First-principles data

Within DFT-HSE06, Ir2Si3 [P-3m1] is found to have an elastic constant C33 of 319.4 GPa, an elastic constant C44 of 76.03 GPa, a Poisson's ratio (Hill average) of 0.378, a longitudinal speed of sound in a polycrystal of 5.368 km/s, a transverse speed of sound in a polycrystal of 2.378 km/s and an elastic Debye temperature of 328.8 K. Within DFT-HSE06, TaW2Mo [Immm] (at a pressure of 8 GPa) (remark: without LO-TO splitting) is found to have a top optical phonon of 272 cm-1. ScCo2Zr [Fm-3m] was studied in v2-sregTM, where its density of states within about 0.2 eV of the Fermi level equals 0.441 states/eV per atom, its mean Fermi velocity equals 4.990 10⁵ m/s, its spin polarisation near the Fermi level equals 52.61 % and its largest spin moment on one atom equals 0.976 μB. La2Ru3Fe [R-3m] was studied in DFT-PBEsol, where its energy of formation equals -0.06 eV/atom. chalcopyrite CuInTe2 was studied in SCAN+rVV10, where its calculated band gap equals 0.26 eV. Experiment gives CuInTe2 (I-42d) a band gap of 0.95 eV. CrZnAl2 [I-4m2] was studied in DFT-r2SCAN, where its calculated band gap equals 0.00 eV. SrTl2P2 [P63/mmc] was studied in DFT-r2SCAN, where its calculated band gap equals 0.00 eV. D022 TaAl3 ((001) in-plane biaxial strain of +1%) was studied in DFT-PBEsol, where its volume equals 15.8 Å³/atom. In the lab, unstrained TaAl3 (I4/mmm) shows a volume of 15.75 Å³/atom (293 K, diffraction). ZrS [Cmcm] was studied in DFT-PBEsol, where its density of states within about 0.4 eV of the Fermi level equals 0.387 states/eV per atom and its highest zone-centre vibration of the computed cell equals 342.3 cm⁻¹. Within DFT-HSE06, TiCuGaAl [Pmmm] is found to have a transverse speed of sound in a polycrystal of 3.603 km/s and an elastic Debye temperature of 488.1 K. Within DFT (LDA), NiAl3 [Cmcm] is found to have a density of states within about 0.2 eV of the Fermi level of 0.287 states/eV per atom. Cs3RbCu2P2 [Pm] was studied in DFT-r2SCAN, where its volume equals 32.2 Å³/atom. Within HSE06+D3, SbF3 [Ama2] (at a pressure of 0.5 GPa) is found to have a calculated band gap of 5.63 eV. Measurements on SbF3 (Ama2) at ambient pressure find an optical gap of 4.3 eV (UV-vis-NIR absorption edge). Fe5Co [Cmmm] was studied in DFT-PBEsol, where its lowest optical phonon at the zone centre (negative if imaginary) equals 181.0 cm⁻¹. BaPdZn2 [R3m] was studied in DFT-PBEsol, where its lowest optical phonon at the zone centre (negative if imaginary) equals 48.96 cm⁻¹, its resistivity from phonons at 300 K (in the basal plane) equals 23.61 μΩ cm, its resistivity from phonons at 300 K (along c) equals 59.17 μΩ cm, its electron-phonon coupling constant λ equals 0.612 and its electrons' mean free path at 300 K equals 4.907 nm. Within HISS, Ta3NbW2 [P4/mmm] is found to have a calculated band gap of 0.00 eV.